DFT results

- Li3PO4 (I-42m): PET-OMat-S (machine-learned potential) V/N 10 A^3/atom; vs measured: Li3PO4 (Pnma): volume = 9.93 Å³/atom (diffraction)